Computed values

[PBEsol+D3] Ga3AlN4 (Pm): electron effective mass m* = 0.21 m0
[HSE06@PBE] LiInCl4 (R-3m), at 2 GPa: theoretical bandgap energy = 3.42 eV
[DFT (PBEsol)] W2MoSi6 (C222), +1.2% biaxial strain in the (100) plane: volume per atom = 13.5 Å^3/atom
[DFT (PBE)] Mo₇WN₈ (Cm): near-Fermi-level density of states (DOS, window half-width ≈ 0.4 eV) = 0.407 states/eV per atom
[DFT (r2SCAN)] CuLuSSe (I4₁md): directionally averaged hole effective mass (harmonic mean) = 0.726 m0
[DFT (PBEsol)] Hg2BrI (I4mm), +1% biaxial strain in the (110) plane: electron effective mass m* = 0.25 m0
[DFT (PBEsol)] MgCdZn2Te4 (Pm): volume per atom = 30.8 Å^3/atom
[WC] In (P63/mmc): lowest zone-centre optic mode frequency (negative when imaginary) = 14.74 cm-1
[hybrid DFT (HSE06)] CrSBr (Pmmn): theoretical bandgap energy = 1.76 eV; vs measured: optical gap = 1.34 eV (295 K, exciton resonance from polarised reflectance)
[DFT (PBEsol)] NiWGe (P4/nmm): near-Fermi-level density of states (DOS, window half-width ≈ 0.2 eV) = 0.378 states/eV per atom
[DFT (r2SCAN)] ScBN₂ (C2/m) (remark: doubtful: it includes the strain energy of another functional's geometry): heat of formation = -1.26 eV per atom
[rev-vdW-DF2] GaCuO₂ (Cmc2₁), (001) in-plane biaxial strain of +1.5%, no out-of-plane cell relaxation: theoretical bandgap energy = 0.00 eV; vs measured: unstrained GaCuO2 (phase not stated): optical gap = 3.6 eV (direct absorption edge, at F and L points)
[HSE06@PBE] BiCd₂Ba₂AsF₂ (P4mm), biaxial ε_∥ = +1%, (001) plane: theoretical bandgap energy = 0.97 eV
[PET-OMAD-S+D3(BJ) (machine-learned potential)] InScY₂N₄ (I4/mmm) (remark: without LO-TO splitting): highest phonon wavenumber at q = 0 (without LO–TO splitting) = 543 cm-1
[DFT (PBE)] MnW (Cmmm): density of states at the Fermi energy = 0.821 states/eV per atom, Fermi velocity averaged over the Fermi surface = 4.562 10⁵ m/s, DOS spin polarization near E_F = 38.67 %, largest atomic spin magnetic moment = 1.571 μB
[revPBE] In₂BN₃ (P3m1): theoretical min. direct gap = 0.250 eV
[DFT (PBEsol)] Cu₅Mg₃O₈ (Pm): near-Fermi-level density of states (DOS, window half-width ≈ 0.4 eV) = 0.805 states/eV per atom, DOS spin polarization near E_F = -20.49 %, largest atomic spin magnetic moment = 0.377 μB
[PET-MAD-S 1.6 (machine-learned potential)] GaAlP2 (R3m), -2.25% biaxial strain in the (11-20) plane, other dimensions held: total energy per atom referenced to zero strain = 12.92 meV atom⁻¹, mean in-plane stress (negative in compression) = -4.804 GPa
[DFT (PBE)] GaInCu₂Se₄ (I-4), biaxial ε_∥ = +0.75%, (110) plane: theoretical bandgap energy = 0.00 eV
[DFT (r2SCAN)] AuLiSb (P-43m): volume per atom = 22.2 Å^3/atom
[GFN1-xTB (tight binding)] Al₂PAs (F-43m) (remark: doubtful: it includes the strain energy of another functional's geometry): configurational energy (P-4m2 ordering taken as zero) = 2.726 meV atom⁻¹
[PBE+rVV10L] NbC (P-6m2): near-Fermi-level density of states (DOS, window half-width ≈ 0.2 eV) = 0.843 states/eV per atom, Fermi velocity averaged over the Fermi surface = 3.600 10⁵ m/s
[hybrid DFT (HSE06)] PtS₂, 2D sheet, keeping the PtSe₂ lattice: conduction band minimum below the vacuum level = 4.61 eV
[DFT (LDA)] Co2SiGe (P4/mmm), -2% uniaxial strain along [110]: volume per atom = 10.9 Å^3/atom